Simulation summary

Q: What does DFT (r2SCAN) give for LiInSn2P4 (I-4)?
A: The E_form is -0.28 eV/atom.

Q: What does phonons alone in r2SCAN, at 300 K give for HfSiAs (P4/nmm)?
A: The electron MFP at 300 K from r²SCAN is 9.2 nm.

Q: What does strained cells' levels (r2SCAN, without spin-orbit coupling) give for Cu2SiTe3 (Cmc2_1) (temperature: 600, bands: hse06, carriers: holes, doping: 19)?
A: The hole deformation potential is 2.3 eV.

Q: What does hybrid DFT (HSE06) give for Mg49Ge17Bi6Sb4 (F-43m)?
A: The computed Eg is 0.70 eV.

Q: What does hybrid DFT (HSE06) give for HgBr2 (I4/mmm)?
A: The computed minimum direct band gap is 3.74 eV.
Experiment gives HgBr2 (Cmc21) a band gap of 3.3 eV.

Task: estimate the DFT (r2SCAN) result for MgSc4Ti11N17 (P1).
Answer: density ρ 4.81 g/cm3, E_hull (compound itself excluded from the hull) 18 meV atom⁻¹, cohesive energy per atom 6.47 eV/atom and electronic DOS g(EF) 0.24 per eV per atom

Q: What does DFT (r2SCAN) give for Hf3B2C2 (R-3m)?
A: The ρph(300 K) along the best-conducting direction (r2SCAN) is 12.72 micro-ohm cm, the ρ_max/ρ_min over crystal directions in r2SCAN is 1.11, the phonon-limited resistivity at 77 K from the Ziman formula (r2SCAN) is 1.11 micro-ohm cm, the phonon-limited temperature coefficient of resistivity α (300 K) is 0.503 % per K, the τ_Drude (300 K, r2SCAN) is 20.1 fs and the plasma energy ħω_p (r2SCAN) is 4.23 eV.

Q: What does r2SCAN+rVV10 give for Na3BiSe3 (R3c)?
A: The pressure coefficient of the mean refractive index is 69.33 10⁻³ per GPa, the largest stress-optical coefficient is 124.8 per TPa, the maximum M2 (longitudinal acoustic mode) is 985.87 10⁻¹⁵ s³/kg and the Brillouin figure (n⁷p²/ρv)_max is 1787 10⁻⁹ m² s/kg.

Task: estimate the the Boltzmann equation for a metal (on r2SCAN's electron-phonon coupling, with PBEsol's spin-orbit correction) result for La3Sb2Te (Immm) (spin-orbit: if heavy).
Answer: phonon-limited electrical resistivity at 300 K 23.77 micro-ohm cm, minimum over directions of the phonon-limited resistivity ρ at 300 K (r2SCAN, with SOC correction if any) 23.02 micro-ohm cm, resistivity along the most resistive direction divided by that along the least resistive (r²SCAN, any spin-orbit correction included) 1.07, electronic mean free path ℓ at T = 300 K from r²SCAN, with any spin–orbit coupling correction included 12.0 nm, electron transport relaxation time τtr at 300 K (Drude model, r2SCAN, incl. any SOC correction) 18.3 fs and r2SCAN resistivity of a square wire of width 8 nm at 300 K, including any spin-orbit correction 45.2 micro-ohm cm

Q: What does r2SCAN0 give for Tm2ZrO5 (C2/m)?
A: The cell volume per atom is 15.0 Å³/atom.

Q: What does DFT (r2SCAN) give for LaInW2O8 (I-4)?
A: The computed Kane energy at the minimum direct band gap is 0.10 eV.

Q: What does r2SCAN, with independent particles give for Re3H (R-3c)?
A: The film k at 248 nm is 3.85 and the film n at 248 nm is 2.79.